{"compound": "RhPt", "space_group": "P4/mmm", "method": "GGA-PBEsol", "volume [Å³/atom]": 14.2}
{"compound": "monoclinic Co-Ni-Cu compound CoNi₂Cu", "space_group": "P2/m", "method": "r²SCAN", "magnetic moment [μB/atom]": 0.78}
{"compound": "BaMn2P2O8", "space_group": "P-3", "method": "r²SCAN", "largest spin moment on one atom [μB]": 4.530}
{"compound": "rhombohedral W-Ti compound W₄Ti", "space_group": "R3̄m", "method": "PET-OMat-S (machine-learned potential)", "elastic constant C44 [GPa]": 92.82}
{"compound": "rutile iridium oxide", "system": "-2.4% uniaxial strain along [100]", "method": "GGA-PBE", "volume [Å³/atom]": 10.9, "experiment": "unstrained IrO2 (P42/mnm): volume 10.68 Å³/atom (diffraction)"}
{"compound": "C15 ZrW₂", "method": "LDA", "volume [Å³/atom]": 17.8, "experiment": "volume 18.36 Å³/atom (diffraction)"}
{"compound": "cubic Na₆AsPO₈", "space_group": "P23", "system": "at 2.5 GPa", "method": "GGA-PBEsol", "electron effective mass [m_e]": 0.46}
{"compound": "RuNbO4", "space_group": "Cmmm", "system": "+1.6% uniaxial strain along [100]", "method": "rSCAN", "density of states within about 0.2 eV of the Fermi level [states/eV per atom]": 0.378, "spin polarisation near the Fermi level [%]": -68.48, "largest spin moment on one atom [μB]": 1.023}